Calculated properties

Q: What does MS-B86bl give for the TiPdAl(10-10) surface [No. 194] (11.5 Å thick layer)?
A: The density of states within about 0.2 eV of the Fermi level is 0.878 states/eV per atom.

Q: What does r2SCAN+D3(BJ)-ATM+SOC give for a two-dimensional (2D) nanosheet of YSI [No. 59] (1 monolayer)?
A: The hole mass (harmonic mean over directions) is 0.513 m_e.

Task: estimate the PET-OMAD-S (machine-learned potential) result for alpha-Zr2N2S.
Answer: volume 14.2 Å³/atom
Measurements on it find a volume of 14.43 Å³/atom (diffraction).

Q: What does DFT-r2SCAN give for Pb_In (12-fold site) in LaAuIn5 [No. 123] (1 out of 20)?
A: The lattice constant a is 4.838 Å, the lattice constant c is 7.719 Å, the mean distance from the doped site to its 12 nearest neighbours is 3.407 Å and the change in volume per atom is 0.702 %.

Q: What does PET-OMat-S (machine-learned potential) give for neutral Vac_Ta in TaFePt2 [No. 139] (supercell size: 36 atoms, reference: pure elements)?
A: The formation energy is 2.90 eV.

Task: estimate the DFT (LDA) result for the Ni3Sb2As2(010) surface [No. 14] (15.9 Å thick layer).
Answer: work function 4.88 eV

Q: What does rMS-RPBEl give for the (100) surface of Ba2GaAsP [Pmmn] (8.6 Å film)?
A: The ionization potential is 3.62 eV.

Task: estimate the HISS result for the (11-20) surface of GaAl3N2P2 [P3m1] (8.7 Å film).
Answer: electron affinity 3.48 eV

Q: What does r2SCAN+rVV10 give for neutral Co_Cr in CrFeCo2 [No. 123] (supercell size: 32 atoms, reference: pure elements) (remark: doubtful: it includes the strain energy of another functional's geometry)?
A: The formation energy is 4.32 eV.

Task: estimate the r2SCAN+SOC result for the Ca2PdAu(010) surface [No. 11] (6.7 Å thick layer) (remark: doubtful: it includes the strain energy of another functional's geometry).
Answer: surface energy 0.90 J/m2

Q: What does DFT-PBEsol give for the Hf2Ge(100) surface [No. 140] (13.1 Å thick layer)?
A: The calculated band gap is 0.00 eV.
Experimentally, bulk Hf2Ge (I4/mcm) has a band gap of 0 eV (metallic, no gap).

Task: estimate the SOGGA result for AlInSb2 [Amm2].
Answer: calculated band gap 0.00 eV

Task: estimate the DFT-PBEsol result for SrCaAuP [Cm] (remark: doubtful: it relaxed to a cell whose proportions differ from the given one's by over 8%).
Answer: volume 28.0 Å³/atom

Task: estimate the DFT-r2SCAN result for the SrMgIn3(100) surface [No. 119] (4.7 Å thick layer) (remark: doubtful).
Answer: work function 3.43 eV

Q: What does HSEsol give for the La6PSb5(010) surface [No. 12] (13.5 Å thick layer) (remark: doubtful: it includes the strain energy of another functional's geometry)?
A: The surface energy is 1.03 J/m2.

Q: What does HSE03 give for GdCu2Ge2 [No. 139]?
A: The magnetic moment is 1.41 μB/atom.